We ran r2SCAN+rVV10 on ordered PtS₁.₅Se₀.₅ (Pm, no. 6) (same cell size and shape as Sn₂S₃Se) and found that its theoretical direct gap E_g,dir is 1.265 eV.
We ran GW (G0W0 from r2SCAN) on ordered Cs₀.₅Rb₀.₅HI₂ (I422, no. 97) and found that its theoretical direct gap E_g,dir is 6.020 eV.
When NaAlAsH (P6₃mc, no. 186) is calculated with PBE0, the theoretical direct gap E_g,dir is 4.070 eV, the G_Hill is 26.16 GPa, the Hill-averaged Young's modulus is 63.94 GPa, the stiffness matrix element C11 is 104.1 GPa, the stiffness matrix element C12 is 30.28 GPa and the stiffness matrix element C13 is 16.79 GPa.
When Al2B3N5 (R3m) (-2.25% biaxial strain in the (0001) plane, other dimensions held) is calculated with r²SCAN, the theoretical direct gap E_g,dir is 4.142 eV.
We ran DD-r2SCANH on Hf2N2O (I4/mmm) and found that its theoretical direct gap E_g,dir is 4.086 eV.
We ran GGA-PBEsol on ZnGeO₃ (P1̄, no. 2) (same cell size and shape as ZnTiO₃) and found that its theoretical direct gap E_g,dir is 2.002 eV.
We ran HSE on MgSe (P4₂/mnm, no. 136) and found that its theoretical direct gap E_g,dir is 3.633 eV. Experimentally, MgSe (zinc blende, F-43m) has a band gap of 4.05 eV (300 K).
We ran evGW@r2SCAN on Ba₄SbCl₅ (Immm, no. 71) and found that its theoretical direct gap E_g,dir is 3.113 eV.
When Y₃Sc₂AlN₆ (P4/mmm, no. 123) is calculated with HSE12, the theoretical direct gap E_g,dir is 1.366 eV, the G_Hill is 146.4 GPa, the Hill-averaged Young's modulus is 350.6 GPa, the stiffness matrix element C11 is 389.9 GPa, the stiffness matrix element C12 is 77.27 GPa and the stiffness matrix element C13 is 106.3 GPa.
When LiScSe₂ (R3̄m, no. 166) is calculated with HSE, the theoretical direct gap E_g,dir is 3.023 eV.
When Rb₂BaMgSb₂ (P4̄m2, no. 115) is calculated with HSE, the theoretical direct gap E_g,dir is 1.360 eV.
When ordered InP₀.₄Sb₀.₆ (I4̄m2, no. 119) is calculated with r2SCAN+D4 (remark: doubtful: the gap is so narrow that the bands may be crossed or inverted), the theoretical direct gap E_g,dir is 0.043 eV.
We ran HSE on Ba₂Zn₂Sb₂O (P6₃/mmc, no. 194) (same cell size and shape as Sr₂Zn₂Sb₂O) and found that its theoretical direct gap E_g,dir is 1.571 eV.
We ran HSE on ordered In₀.₆Al₀.₄Sb₀.₄As₀.₆ (R3m, no. 160) and found that its theoretical direct gap E_g,dir is 0.183 eV.
When ordered In₀.₅Al₀.₂₅Ga₀.₂₅S (Cm, no. 8) (under biaxial strain of +0.5% in the (010) plane) is calculated with GGA-PBEsol, the theoretical direct gap E_g,dir is 1.373 eV.
We ran SCAN on Sr₂InTaO₆ (Fm3̄m, no. 225) (same cell size and shape as Sr₂FeTaO₆) and found that its theoretical direct gap E_g,dir is 5.137 eV. Experimentally, unstrained Sr2InTaO6 (P21/c) has a band gap of 3.84 eV (powder, diffuse reflectance).
When CaMg3O2S2 (C2) is calculated with DSH, the theoretical direct gap E_g,dir is 5.114 eV.
We ran GGA-PBEsol on LaYV2O8 (I-4) (-3% biaxial strain in the (100) plane) and found that its theoretical direct gap E_g,dir is 2.797 eV.
We ran optB88-vdW on Rb₂PbZnF₆ (Fm3̄m, no. 225) and found that its theoretical direct gap E_g,dir is 4.867 eV.
We ran HSE on AgAlTe₂ (I4̄2d, no. 122) (under biaxial strain of +1.6% in the (110) plane) and found that its theoretical direct gap E_g,dir is 1.983 eV. As measured, unstrained AgAlTe2 (chalcopyrite, I-42d) has a band gap of 2.2 eV.
We ran PBE0 on AgTlTe (Pnma, no. 62) (under biaxial strain of +1.6% in the (001) plane) and found that its theoretical direct gap E_g,dir is 1.775 eV.
We ran r²SCAN on ordered Cd₀.₆Hg₀.₄Te (I4̄m2, no. 119) and found that its theoretical direct gap E_g,dir is 0.439 eV.
We ran PBEsol+D3(BJ) on Li₂ZnCl₂Br₂ (Cmmm, no. 65) and found that its theoretical direct gap E_g,dir is 3.232 eV.
When Rb₂LaBiTe₄ (P2/m, no. 10) (same cell size and shape as Cs₂LaBiTe₄) is calculated with HSE, the theoretical direct gap E_g,dir is 2.112 eV.